DFT results

## Al₄PAs₂Sb (space group R3m), Te substitutional on Sb (Te_Sb), 1 in 4
PBEsol results
unit cell dimension a: 4.067 angstrom
c-axis length: 39.72 angstrom
mean dopant–neighbour distance over the 4 closest atoms: 2.691 angstrom
per-atom volume change ΔV/V0: -0.272 %

## Ta5NbN3 (space group Cm), S substituting for N (site 2 of 2), 1 in 9
r²SCAN results
remark: doubtful: it includes the strain energy of another functional's geometry
substitution energy: 3.67 eV

## Ca₂Zn₂S₃Se (space group P3m1), (112̄0) surface plane, 4.2 Å film
HSE06@PBE results
ionisation energy: 6.34 eV

## calcium titanium tin oxide (Ca₂TiSnO₆) (space group I4/m)
SevenNet-l3i5+D3(BJ) (machine-learned potential) results
formation energy: -2.76 eV per atom

## B19 TiPt (space group Pmma), (100) surface, 9.1 Å film
PET-OMAD-S (machine-learned potential) results
remark: doubtful: the cells may differ in a second way, such as a distortion that only some of them made, so their differences needn't come from the stated change
γ_surf: 2.11 J m-2

## lithium indium telluride (LiInTe₂) (space group P3m1), (112̄0) surface plane, 9.2 Å film
PBE+D3(BJ) results
ionisation energy: 5.37 eV

## hafnium titanium nitride (HfTi₅N₆) (space group C2/m), (100) surface plane, 4.5 Å film
MACE-MPA-0 (machine-learned potential) results
γ_surf: 2.75 J m-2

## Ge₇Si₃ (space group R3m)
PBE results
unit cell dimension a: 4.012 angstrom
c-axis length: 49.09 angstrom

## BiSb₃Se₆, neutral vacant Se site (Va_Se) (site 4 of 6) in a sheet, 20-atom cell
PBEsol results
remark: doubtful
M_tot per cell: 0.206 μB
maximum local spin moment: 0.038 μB

## tantalum niobium nitride (TaNbN) (space group P31m), neutral interstitial N (Nᵢ), 27-atom cell
r²SCAN results
average DOS within approximately ±0.4 eV of the Fermi level: 0.418 states/eV per atom

## intermetallic LiSc₂Ga₂ (space group P4/mbm), (100) surface plane, 13.7 Å film
rev-vdW-DF2 results
average DOS within approximately ±0.2 eV of the Fermi level: 0.993 states/eV per atom

## trigonal Te (space group P3₁21), (0001) surface plane, 11.9 Å film
PBE results
slab thickness d between the centres of the outermost atoms: 9.513 angstrom

## strontium boride (SrB₆) (space group Pm3̄m)
PBE0 results
computed largest energy gap near the Fermi level: 1.088 eV
computed E_gap (HOMO-LUMO): 1.088 eV
measured: band gap 1.15 eV (cubic hexaboride, single crystal, ARPES)

## intermetallic CoAg (space group P4/mmm)
PBEsol results
remark: doubtful: the cell and its end members may not have kept one structure
enthalpy of mixing ΔH_mix with respect to pure Fm3̄m silver and Fm3̄m cobalt: 461.2 meV/atom

## InGaSbBi (space group R3m), (112̄0) surface plane, 6.8 Å film
LDA results
average DOS within approximately ±0.2 eV of the Fermi level: 0.109 states/eV per atom

## magnesium cadmium telluride (MgCdTe₂) (space group I4̄2d)
LDA results
formation energy: -0.55 eV per atom